We ran HSE06 hybrid DFT on CaPbP2Se6 (space group P21) and found that its theoretical direct band gap is 2.88 eV.

We ran r²SCAN+U on OsMnCa$_{2}$O$_{6}$ (space group P2$_{1}$/c, no. 14) and found that its theoretical direct band gap is 0.28 eV.

We ran GGA-PBE on TaZrAsS (space group P3m1, no. 156) and found that its density is 8.89 g/cm^3, its energy relative to competing phases is 64 meV atom⁻¹, its atomisation energy per atom is 6.13 eV per atom and its total density of states (TDOS) at E$_{F}$ is 0.11 per eV per atom.

When Be$_{2}$Pt$_{4}$Ni$_{3}$V$_{3}$ (space group I$\bar{4}$m2, no. 119) is calculated with r2SCAN meta-GGA, the volume per atom is 12.7 Å³/atom.

When SrAsBr (space group Pnma) is calculated with GGA-PBE, the volume per atom is 28.3 Å³/atom.

When MnNb3O6 (space group Immm) is calculated with r²SCAN+U, the volume per atom is 11.8 Å³/atom. As measured, it has a volume of 11.77 Å³/atom (298 K, diffraction).

When KSi$_{3}$AsSe$_{5}$ (space group P1, no. 1) is calculated with HSE06 hybrid DFT, the theoretical direct band gap is 2.50 eV.

When BeU$_{2}$N (space group Cmcm, no. 63) is calculated with r2SCAN meta-GGA (remark: the magnetic order is undecided), the total magnetic moment per atom is 0.00 μ_B/atom.

When EuCO$_{2}$Cl (space group C2/m, no. 12) is calculated with r²SCAN+U, with Eu²⁺ and U = 5 eV, the E$_{g}$ (r2SCAN+U, 4f electrons included) is 1.03 eV.

We ran GGA-PBE on In$_{2}$Pt$_{3}$Zr$_{3}$Te (space group Imm2, no. 44) and found that its density is 10.12 g/cm^3 and its atomisation energy per atom is 5.57 eV per atom.

When Mn$_{2}$CuCl$_{6}$ (space group C2/m, no. 12) is calculated with r²SCAN+U, the enthalpy of formation is -1.27 eV per atom.

We ran r²SCAN+rVV10 on FeAl$_{2}$O$_{4}$ (ferrous aluminate) (space group I4$_{1}$/amd, no. 141) and found that its enthalpy of formation is -2.77 eV per atom. In the lab, FeAl2O4 (Fd-3m) shows a formation enthalpy of -1951 kJ/mol, or -2.888 eV/atom (298.15 K, assessed experimental thermochemistry).

We ran HSE06 hybrid DFT on Cs4NiPtSb4 (space group C2/m) and found that its theoretical direct band gap is 1.46 eV.

When LuTeI (space group R3m, no. 160) is calculated with r²SCAN+rVV10, the enthalpy of formation is -1.50 eV per atom.

We ran r²SCAN+rVV10 on RhSbSe$_{3}$ (space group Pnma, no. 62) and found that its total magnetic moment per atom is 0.00 μ_B/atom.

When NiTlCl$_{3}$ (space group R$\bar{3}$m, no. 166) is calculated with r²SCAN+rVV10, the volume per atom is 22.7 Å³/atom.

We ran HSE06 hybrid DFT on Rb$_{5}$CsO$_{3}$ (space group Amm2, no. 38) and found that its theoretical direct band gap is 2.86 eV.

When Pt$_{2}$TaLi (space group C2/m, no. 12) is calculated with r2SCAN meta-GGA, the enthalpy of formation is -0.57 eV per atom.

We ran GGA-PBEsol on D019 PtCo$_{3}$ and found that its density is 13.21 g/cm^3 and its total density of states (TDOS) at E$_{F}$ is 0.61 per eV per atom.

We ran r²SCAN+rVV10 on Zn$_{2}$MgP$_{2}$ (space group P$\bar{3}$m1, no. 164) and found that its density is 4.21 g/cm^3, its energy relative to competing phases is -36 meV atom⁻¹ and its atomisation energy per atom is 2.94 eV per atom.

We ran r2SCAN meta-GGA on In$_{2}$AuLiTe$_{4}$ (space group I$\bar{4}$, no. 82) and found that its total magnetic moment per atom is 0.00 μ_B/atom.

When La$_{3}$K$_{2}$Te$_{4}$ (space group P$\bar{3}$m1, no. 164) is calculated with r²SCAN+rVV10, the volume per atom is 40.5 Å³/atom.

We ran r²SCAN+rVV10 on Cs$_{4}$I$_{3}$Cl (space group Pmmm, no. 47) and found that its total magnetic moment per atom is 0.00 μ_B/atom.

When FeAl3O6 (space group Pna21) is calculated with r²SCAN+U, the density is 4.09 g/cm^3 and the energy relative to competing phases is 34 meV atom⁻¹.